DFT results

When CsCl-type LuAu is calculated with PET-MAD-S 1.6 (machine-learned potential), the enthalpy of formation is -0.92 eV per atom.
We ran rev-vdW-DF2 on LiFeH4 (Cmmm) and found that its mean atomic volume is 7.5 Å^3/atom.
When NbPtS4 (P2/m) (at p = 1 GPa) is calculated with DFT-PBEsol, the D(E) averaged from about 0.2 eV below to about 0.2 eV above EF is 0.618 states/eV per atom.
We ran HSEsol on SnSSe (P3m1) (P3m1 ordering, 10% unlike pairs) and found that its theoretical electronic band gap is 1.23 eV. As measured, SnSSe (alloy, P-3m1) has a band gap of 1.59 eV (nanostructure, diffuse reflectance).
We ran DFT (LDA) on Ge3Si11 (R3m) (remark: doubtful: the gap is so narrow that the bands may be inverted) and found that its direction-averaged hole mass mh (harmonic mean) is 0.189 m_0.
We ran PET-OMat-S (machine-learned potential) on GeScSbSe4 (I-4m2) (+2.4% axial strain in the [001] direction) and found that its mean atomic volume is 25.8 Å^3/atom.
We ran mBJ on RhCo3Si4 (R3) (+0.8% biaxial strain in the (0001) plane) and found that its theoretical electronic band gap is 0.00 eV.
We ran HSE06@PBE on TaNbO5 (P2/m) and found that its theoretical Eg (direct) is 4.314 eV.
When ordered Sn0.2Si0.3Ge0.5 (Imm2) (+1.5% axial strain in the [010] direction) is calculated with DFT (LDA), the theoretical Eg (direct) is 0.320 eV.
We ran LDA+U on KLaTi2O6 (Fm-3m) (on the lattice of KLaHf2O6) and found that its bulk modulus B is 97 GPa.
When kieserite-type MgH2SeO5 is calculated with DFT-PBE (remark: doubtful: it includes the strain energy of another functional's geometry), the enthalpy of formation is -1.28 eV per atom. Experimentally, MgH2SeO5 (phase not stated) has a formation enthalpy of -1298.2 kJ/mol, or -1.495 eV/atom (powder, 298.15 K, solution calorimetry).
We ran vdW-DF-cx on Hf2ZrS6 (R-3) (+2% biaxial strain in the (0001) plane) and found that its softest optical mode frequency at q = 0 (negative if unstable) is 53.14 1/cm.